Calculated properties

With r2SCAN+rVV10, we obtain for the (0001) face of CsTiReN4 in R-3m an ionization potential (IP) of 3.43 eV.
Calculations on the (10-10) face of IrPd3Sb4 in P-3m1 (slab: large) with RPBE yield an energy of hydrogen adsorption with the revised Perdew–Burke–Ernzerhof (RPBE) functional of -0.20 eV, an energy of sulfur adsorption with the revised Perdew–Burke–Ernzerhof (RPBE) functional of -0.20 eV and a DFT-RPBE ΔΔE_ads(H − S) of -0.01 eV.
Calculations on CsAgZrTe2S in P2_1/m with r2SCAN+rVV10 yield a volumetric mass density of 5.64 g/cm^3, a signed distance to the hull of all other phases (positive above) of -23 meV per atom and a cohesion energy of 4.18 eV per atom.
Calculations on Ti5Os4 in P-3m1 with r²SCAN yield a rigidity modulus of 130 GPa and a Young modulus of 330 GPa.
Calculations on Ag2SiF6 in C2/m with r²SCAN yield a computed energy band gap of 3.00 eV.
With r²SCAN, we obtain for TmCuO2 in P6_3/mmc a rigidity modulus of 40 GPa and a Young modulus of 109 GPa.
With r²SCAN, we obtain for the (11-1) face of FeSbO4 in P2/c an ionization potential (IP) of 7.08 eV.
With r2SCAN+rVV10, we obtain for the (021) face of Sm2(O2)(SeO3)2·2H2O in P2_1/c a surface energy of 0.61 J/m².
Calculations on Lu6Hf3N10 in C2/m with r²SCAN yield a formation energy of -1.96 eV per atom.
With r2SCAN+rVV10, we obtain for ordered Cd0.5Zn0.5Te in I-42d a computed energy band gap of 1.45 eV.
Calculations on Zr in Cmcm with r²SCAN yield a bulk modulus of 96 GPa. As measured, Zr (P63/mmc) has a bulk modulus of 89 GPa.
With r²SCAN, we obtain for Pr2IrAg in P2_1/m a volumetric mass density of 9.51 g/cm^3, a signed distance to the hull of all other phases (positive above) of -7 meV per atom and a density of states at the Fermi level of 0.70 per eV per atom.
With HSE06, we obtain for GaTaO4 in C2/m a computed energy band gap of 5.82 eV. In experiments on GaTaO4 (P2/c), the band gap is 4.61 eV (powder, diffuse reflectance).
Calculations on KInTe2 in I-42d with r2SCAN+rVV10 yield a formation energy of -0.81 eV per atom.
With r²SCAN, we obtain for D019 WIr3 in P63/mmc a rigidity modulus of 209 GPa and a Young modulus of 531 GPa.
With r2SCAN+rVV10, we obtain for Ra2CdO3 in C2/c a mean atomic volume of 20.2 Å^3/atom.
Calculations on CuAu7(SeO3)8 in P-1 (wavelength: 1310, thickness: 1000, diameter: 30, bias: 2, gap: HSE06, bands: semilocal) with HSE06, with r2SCAN's spin-orbit correction yield a computed absorber energy bandgap (Eg) in the photodiode of 0.82 eV.
With r²SCAN, we obtain for MoGeSi in I4mm a volumetric mass density of 7.67 g/cm^3, a signed distance to the hull of all other phases (positive above) of 60 meV per atom, a cohesion energy of 4.97 eV per atom and a density of states at the Fermi level of 0.07 per eV per atom.
With a search for hops corrected in HSE06 (with a learned potential, which alone relaxed some or all structures), we obtain for ThSiPO2N3 in P21/c (ion: Cu, by: interstitial, directions: 1) an Em (Cu_i, lowest-barrier path, HSE06) of 3.27 eV.
Calculations on the (11-20) face of YAlO3 in P6_3cm with r²SCAN yield an electron affinity χ from a semilocal functional of 1.41 eV and a semi-local DFT ionization potential (IP) of 6.11 eV.
With r2SCAN+rVV10, we obtain for AcSBr in R-3m a mean atomic volume of 33.8 Å^3/atom.
Calculations on PbI2 in I41/amd with HSE06 yield a computed minimum direct band gap of 2.42 eV. Measurements on PbI2 (hexagonal, P-3m1) find a band gap of 2.3 eV (300 K, direct).
Calculations on YGe in I4_1/amd with r²SCAN yield a mean atomic volume of 22.8 Å^3/atom.
With r2SCANh, we obtain for Cu16ZnGa6TiB8S32 in P-4 a mean atomic volume of 16.3 Å^3/atom.